First-principles data

r2SCAN gives Cs5AgCl4 (I4/mmm, No. 139) (ε_[001] = +0.8%, uniaxial) (remark: without LO-TO splitting) an ω_max(Γ) of 131 cm^-1.
r2SCAN+D3(BJ) gives InGa5Se5S (Cm) (at 3 GPa) (remark: without LO-TO splitting) an ω_max(Γ) of 346 cm^-1.
r2SCAN gives InAl2PAs2 (Immm, No. 71) (using the GaAl2PAs2 cell parameters) (remark: without LO-TO splitting) an ω_max(Γ) of 323 cm^-1.
HSE06 gives AgF2 (P21/c) (remark: without LO-TO splitting) an ω_max(Γ) of 475 cm^-1.
PBEsol predicts that InGa2BP4 (R3m, No. 160) (using the InGa2BAs4 cell parameters) (remark: without LO-TO splitting) has an ω_max(Γ) of 650 cm^-1.
r2SCAN gives ZrGe (Pnma, No. 62) (remark: without LO-TO splitting) an ω_max(Γ) of 256 cm^-1.
PBEsol predicts that WCuAl (Imma) (remark: without LO-TO splitting) has an ω_max(Γ) of 560 cm^-1.
PBEsol gives SrMgAu2Si2 (P-3m1) (remark: without LO-TO splitting) an ω_max(Γ) of 282 cm^-1.
LDA gives ZrVI6 (P-31m, No. 162) (remark: not the ground state; without LO-TO splitting) an ω_max(Γ) of 230 cm^-1.
r2SCAN predicts that HfZrGe2As2 (P4mm) (remark: without LO-TO splitting) has an ω_max(Γ) of 230 cm^-1.
r2SCAN predicts that Cu4SnSb10 (R3m, No. 160) (remark: without LO-TO splitting) has an ω_max(Γ) of 216 cm^-1.
r2SCAN predicts that SrLuCuS3 (Cmcm, No. 63) (remark: without LO-TO splitting) has an ω_max(Γ) of 309 cm^-1.
LDA gives RuGe (Pm-3m, No. 221) (remark: without LO-TO splitting) an ω_max(Γ) of 171 cm^-1.
PBEsol gives BeAl2Te3Se (P1, No. 1) (ε_[100] = -1.5%, uniaxial) (remark: without LO-TO splitting) an ω_max(Γ) of 476 cm^-1.
SOGGA gives SrAgGe3 (I4mm) (remark: without LO-TO splitting) an ω_max(Γ) of 215 cm^-1.
PBEsol predicts that ordered Zr0.75Hf0.25Si (Pm, No. 6) (remark: without LO-TO splitting) has an ω_max(Γ) of 406 cm^-1.
PBEsol predicts that TiV2Ir (F-43m, No. 216) (remark: without LO-TO splitting) has an ω_max(Γ) of 299 cm^-1.
SevenNet-0 (machine-learned potential) predicts that LaReSi2 (Cmcm, No. 63) (using the LaMnSi2 cell parameters) (remark: without LO-TO splitting) has an ω_max(Γ) of 339 cm^-1.
PET-OMAD-S (machine-learned potential) gives HfTaTi2N4 (I4/mmm, No. 139) (remark: without LO-TO splitting) an ω_max(Γ) of 639 cm^-1.
r2SCAN gives MgHgC4N4S4 (I-4) (on the lattice of CdHgC4N4S4) (remark: without LO-TO splitting) an ω_max(Γ) of 2198 cm^-1.
HSE06 gives ordered KBa0.5Sr0.5Sb (P-4m2, No. 115) (remark: without LO-TO splitting) an ω_max(Γ) of 140 cm^-1.
PBEsol gives In2GaAsBi2 (I-4m2) (on the lattice of In2GaAsSb2) (remark: without LO-TO splitting) an ω_max(Γ) of 213 cm^-1.
PBEsol+D3(BJ) gives RbBrF2 (R-3m, No. 166) (-2.25% (0001) biaxial strain) (remark: without LO-TO splitting) an ω_max(Γ) of 466 cm^-1.
PBEsol predicts that ordered Pt4Sn0.5Ge0.5 (C2/m, No. 12) (remark: without LO-TO splitting) has an ω_max(Γ) of 243 cm^-1.
HISS gives Zr4RhCu (Cmmm, No. 65) (remark: without LO-TO splitting) an ω_max(Γ) of 235 cm^-1.
PET-OMat-S (machine-learned potential) gives TiNbMo2 (Pm, No. 6) (remark: without LO-TO splitting) an ω_max(Γ) of 235 cm^-1.
PBEsol gives rhombohedral perovskite KNbO3 ((0001)-plane biaxial strain: +2%, cell clamped out of plane) (remark: without LO-TO splitting) an ω_max(Γ) of 568 cm^-1. In the lab, unstrained KNbO3 (R3m) shows a highest zone-centre phonon of 600 cm⁻¹ (A1(TO) frequency).
rVV10 gives VSnS2Te2 (P3m1, No. 156) (remark: without LO-TO splitting) an ω_max(Γ) of 318 cm^-1.
r2SCAN predicts that PbSnS2 (R-3m, No. 166) (+1.5% (0001) biaxial strain) (remark: without LO-TO splitting) has an ω_max(Γ) of 226 cm^-1.
r2SCAN gives ordered Ag2Si0.5Ge0.5Se3 (Cm, No. 8) (remark: without LO-TO splitting) an ω_max(Γ) of 442 cm^-1.
HSEsol gives Ca2SbN3 (C2/c, No. 15) (remark: without LO-TO splitting) an ω_max(Γ) of 693 cm^-1.
PBEsol gives LiHg2AlSe4 (I-4, No. 82) (+3% (110) biaxial strain) (remark: without LO-TO splitting) an ω_max(Γ) of 347 cm^-1.